Calculated properties

Compound & Symmetry & Case & expt. & Method & Remark & Result \\
\hline
tantalum niobium nitride (TaNbN₂) & P-6m2 & (11-20) slab, 5.8 Å film & - & DFT (r2SCAN) & - & work function 4.3 eV \\
tungstenite (tungsten disulfide) & P6₃/mmc & 2D sheet, 3 layers & WS2 (R3m): electron affinity = 3.62 eV (film, 1 layer, inverse photoemission with UPS) & rev-vdW-DF2 & - & electron affinity 4.2 eV \\
LaSiGeNbO₈ & I-4m2 & - & - & HSE03 & doubtful: it includes the strain energy of another functional's geometry & energy of mixing from LaSi2NbO8 and LaGe2NbO8 in the I-4m2 structure 15.00 meV/atom \\
barium strontium copper oxide (BaSrCu₄O₄) & I-4m2 & - & - & SevenNet-l3i5 (machine-learned potential) & - & volume 16 Å³/atom \\
(11-20)-oriented CuPt-ordered Ga₂PAs surface & R3m & 4.0 Å film & - & DFT (PBE) & - & electron affinity 3.7 eV \\
gallium aluminum nitride (Ga₅AlN₆) & P31m & (10-10) slab, 4.8 Å film & - & HSE06@PBE & - & theoretical band gap 2.7 eV \\
Hf₂ZrTiNb₂N₆ & C2 & - & - & DFT (PBEsol) & - & density 9.768 g/cm³; mean distance to the nearest neighbour 2.174 Å; lattice constant a 5.404 Å; lattice constant b 9.451 Å; lattice constant c 5.399 Å; β of the conventional cell 109.2 ° \\
Pt3Au & C2/c & (001) surface, 4.6 Å film & - & DFT (PBE) & doubtful: it includes the strain energy of another functional's geometry & surface energy 1.2 J/m2 \\
scandium bismuth aluminum oxide (ScBiAl₂O₆) & P4₂/mcm & - & - & DFT (LDA) & - & mean electron effective mass 0.42 m_e \\
ZrSnSe4 & P2/m & sheet, 2 layers & - & rev-vdW-DF2 & - & work function 6.1 eV \\
lanthanum iridium silicide (LaIrSi₃) & I4mm & palladium atom occupying an iridium lattice site (PdIr), 1 in 5 & - & r2SCAN+SOC & - & density of states within about 0.4 eV of the Fermi level 0.299 states/eV per atom \\
InAlAsSb & R3m & neutral indium-on-arsenic antisite (InAs), 28-atom cell & - & DFT (r2SCAN) & - & density of states within about 0.4 eV of the Fermi level 0.400 states/eV per atom \\
NiFe & Cmmm & (010) surface, 5.4 Å film & - & DFT (PBE) & - & density of states within about 0.2 eV of the Fermi level 1.051 states/eV per atom; spin polarisation near the Fermi level -65.57 %; largest spin moment on one atom 2.974 μB \\
YAl2InN4 & P2/m & - & - & DFT (PBEsol) & - & volume 11 Å³/atom \\
diamond cubic Si & Fd-3m & (001) surface, 4.1 Å film, hydrogen-capped & bulk Si (adamantine, Fd-3m): band gap = 1.12 eV (300 K) & DFT (PBE) & - & theoretical band gap 2.3 eV \\
niobium tantalum selenide (NbTa₃Se₈) & C2/m & - & - & PET-OMat-S (machine-learned potential) & - & bulk modulus 65 GPa \\